[PET-OMat-S (machine-learned potential)] Ru2PtNiAl4 (P4/mmm): B0 = 181 GPa
[HSE06] CaTiIrGa (F-43m): atomic volume = 17 Å^3/atom
[LDA] CuCr2Te4 (I4_1/amd), substitutional iron impurity at the copper site, 1 in 4 (remark: doubtful: it includes the strain energy of another functional's geometry): substitution energy E_sub = 1.2 eV
[r2SCAN] Ru4CuAl5 (P4/mmm), (101) surface plane, 11.8 Å film: E_surf = 2.7 J/m^2
[PBEsol] Ru4Co (R-3m): length of lattice vector a = 2.640 Å, lattice parameter c = 31.95 Å, volumetric mass density = 11.96 g/cm³, average nearest-neighbor distance = 2.593 Å, minimum interatomic distance = 2.561 Å
[r2SCAN] Mg2Pd3Sn (P-3m1), (11-20) surface, 11.3 Å film: average nearest-neighbor distance = 2.694 Å, slab thickness d between the centres of the outermost atoms = 9.315 Å, minimum interatomic distance = 2.608 Å
[HSE06+D3(BJ)] AsTe (P-3m1), substitutional sulfur impurity at the arsenic site (site 1 of 3), 1 in 24: theoretical electronic gap between occupied and empty levels = 0.000 eV
[HSE06] Zr3Se4 (C2/m), (110) surface plane, 10.4 Å film: vacuum work function = 4.1 eV
[HSE06] SrAu4As2 (P4_2/mnm), neutral gold antisite on the arsenic site, 28-atom cell, from the pure elements (remark: doubtful: it includes the strain energy of another functional's geometry): ΔEf = 0.2 eV
[PBEsol] VZnGa2 (I-4m2): atomic volume = 14 Å^3/atom
[PET-OMat-S (machine-learned potential)] Ti7Al (Fm-3m), Ga substituting for Al, 1 in 4: substitution energy E_sub = -0.2 eV
[LDA] Pt3Al (Pm-3m) (remark: doubtful: it includes the strain energy of another functional's geometry): formation energy = -0.7 eV atom⁻¹; vs experiment: Pt3Al (P4/mbm): formation enthalpy -280 kJ/mol (quoted from the de Boer 1988 and Pretorius 1991 compilations)
[rev-vdW-DF2] ordered Hf0.2Ti0.8S2 (P-3m1), neutral sulfur monovacancy (site 5 of 5), 45-atom cell: theoretical electronic gap between occupied and empty levels = 0.000 eV
[r2SCAN] TiV3O6 (R3m): length of lattice vector a = 6.062 Å, lattice parameter c = 18.06 Å
[PBEsol] Ru3PtAl4 (R-3m): density of states N(E) averaged over approximately EF ± 0.2 eV = 0.396 states/eV per atom, Hill shear modulus = 126.8 GPa, VRH-averaged elastic modulus E = 319.1 GPa, C11 = 390.2 GPa, C12 = 137.8 GPa, C13 = 133.5 GPa
[HSE06] chalcopyrite AgAlSe2 (I-42d), substitutional germanium impurity at the selenium site, 1 in 16: substitution energy E_sub = 3.3 eV
[SevenNet-0 (machine-learned potential)] NaAgF2 (P6_3/mmc), neutral fluorine monovacancy, 32-atom cell, from the pure elements: ΔEf = 3.0 eV
[HSE06] CsC2N5 (C2/c), substitutional germanium impurity at the carbon site (3-fold site), 12.5% Ge (remark: doubtful: it relaxed to a cell whose proportions differ from the given one's by over 8%): theoretical largest gap near EF = 3.654 eV, theoretical electronic gap between occupied and empty levels = 3.654 eV
[vdW-DF2] CaZrCu2 (P4/mmm), neutral Ca-on-Zr antisite, 32-atom cell, from the pure elements (remark: doubtful: it includes the strain energy of another functional's geometry): ΔEf = -0.1 eV
[r²SCAN+SOC] CaLaAgSi3 (Fmmm), substitutional gallium impurity at the silicon site (site 1 of 2), 1 in 12: density of states N(E) averaged over approximately EF ± 0.4 eV = 0.338 states/eV per atom
[r²SCANh] Cu3VS3Se (R3m), substitutional bromine impurity at the sulfur site, 1 in 12: theoretical largest gap near EF = 1.317 eV, theoretical electronic gap between occupied and empty levels = 1.317 eV, total spin moment ms of the cell = 1 μB, maximum spin magnetic moment on a single atom = 1.046 μB
[PBEsol] Cr3FeB2 (Fmm2): total magnetic moment per atom = 0.1 Bohr magnetons per atom
[rev-vdW-DF2] RhSeI (P21/m), sheet, 2 layers: theoretical smallest direct gap = 0.947 eV
[r2SCAN] Zr3Nb2Sn3 (P6_3/mcm), substitutional indium impurity at the tin site, 1 in 12: length of lattice vector a = 8.369 Å, lattice parameter c = 5.626 Å, average distance from the impurity site to the 11 nearest atoms = 3.026 Å, relative change in volume per atom = 0.036 %